According to r²SCAN+rVV10, Cu<sub>2</sub>GaAlSe<sub>4</sub> (P222<sub>1</sub>, orthorhombic) has a computed band gap of 0.98 eV. Experimentally, CuAl0.5Ga0.5Se2 (alloy) has a band gap of 2.21 eV (single crystal, 10 K, from A exciton series, wavelength-modulated reflectivity).

At the r²SCAN level, CuZnGaS<sub>3</sub> (C222<sub>1</sub>, orthorhombic) shows a net magnetic moment of 0.00 μB per atom.

At the GGA-PBE level, Cs2AgCrCl6 (R-3m) shows a density of 3.63 g/cm³, an energy above competing phases of 7 meV/atom and a cohesive energy of 3.09 eV/atom.

At the r²SCAN+U fit to orders, Monte Carlo level, infinite-layer SrFeO2 (P4/mmm) shows a Néel temperature by the fit to orders of 348 K. When it is measured, the Néel temperature is 473 K (by neutron diffraction and Mössbauer spectroscopy, on a powder).

At the r²SCAN with spin-orbit coupling level, CsBaBi (Pnma, orthorhombic) shows a spin splitting at the valence edge in r2SCAN of 0.000 meV, a Rashba coefficient of the valence edge in r2SCAN of 0.00 eV Å, a spin splitting at the conduction edge in r2SCAN of 0.000 meV, a Rashba coefficient of the conduction edge in r2SCAN of 0.00 eV Å and a valley splitting of the valence edge in r2SCAN of 0.000 meV.

At the r²SCAN level, ThCr2Si2-type LaCo<sub>2</sub>P<sub>2</sub> shows a computed band gap of 0.00 eV. When it is measured, the band gap is 0 eV (a metal, no gap).

According to HSE, K2NaIrF6 (Fm-3m) has a computed least direct gap of 4.64 eV.

At the HSEsol level, CsAlI<sub>4</sub> (caesium tetraiodoaluminate) (I4<sub>1</sub>/a, tetragonal) shows a computed band gap of 4.18 eV.

At the PBEsol+U+V (U and V by linear response) level, beta-manganese(IV) oxide (P4<sub>2</sub>/mnm, tetragonal) (element: Mn) shows a largest moment of an atom by PBEsol+U+V of 2.67 μB.

According to r²SCAN, LaRh2Ga (P63/mmc) has a volume of 19.5 Å³ per atom.

At the r²SCAN level, Fe<sub>2</sub>GeN<sub>3</sub> (C222<sub>1</sub>, orthorhombic) shows a formation energy of -0.12 eV per atom.

At the r²SCAN level, TiHg (P4/mmm, tetragonal) shows a density of 11.12 g/cm³, an energy above competing phases of -30 meV/atom, a cohesive energy of 2.70 eV/atom and a states at Fermi level of 0.59 per eV per atom.

According to r²SCAN+rVV10, BaSe (barium monoselenide) (P6<sub>3</sub>/mmc, hexagonal) has a volume of 35.6 Å³ per atom. Measurements on BaSe (Fm-3m) find a volume of 35.94 Å³/atom (diffraction).

According to GGA-PBE, TaCo<sub>3</sub>B<sub>2</sub> (R-3m, rhombohedral) has a net magnetic moment of 0.00 μB per atom.

According to r²SCAN+rVV10, LiAlP<sub>2</sub>S<sub>6</sub> (P312, trigonal) has a net magnetic moment of 0.00 μB per atom.

According to r²SCAN+rVV10, orthorhombic barium vanadium trisulfide (Cmc2<sub>1</sub>, orthorhombic) has a volume of 22.4 Å³ per atom. When it is measured, the volume is 21.73 Å³/atom (diffraction).

At the r²SCAN+rVV10 level, KNa<sub>3</sub>TeO<sub>5</sub> (C2/m, monoclinic) shows a computed band gap of 2.59 eV.

At the r²SCAN+rVV10 level, TlCu<sub>2</sub>Br<sub>3</sub> (Cc, monoclinic) shows a net magnetic moment of 0.00 μB per atom.

According to r²SCAN+rVV10 with independent particles and HSE06's gap, where absorption reaches 1 per μm, PbF<sub>2</sub> (plumbous fluoride) (P-62m, hexagonal) (gap: HSE06, wavelength: 589, thickness: 500) has a photon energy at which absorption reaches 1 per μm of 4.76 eV.

According to r²SCAN+rVV10, KNa(NO<sub>3</sub>)<sub>2</sub> (R-3, rhombohedral) has a net magnetic moment of 0.00 μB per atom.

At the r²SCAN+rVV10 level, CsTiF<sub>4</sub> (P4/mmm, tetragonal) shows a net magnetic moment of 0.00 μB per atom.

According to r²SCAN, Li<sub>2</sub>TmMg<sub>6</sub> (P-31m, trigonal) has a volume of 23.0 Å³ per atom.

At the GGA-PBE level, Ti<sub>3</sub>HC<sub>2</sub>O<sub>2</sub> (P-3m1, trigonal) shows a computed band gap of 0.00 eV.

According to HSE, Li8Sb2O9 (P-1) has a computed least direct gap of 4.99 eV.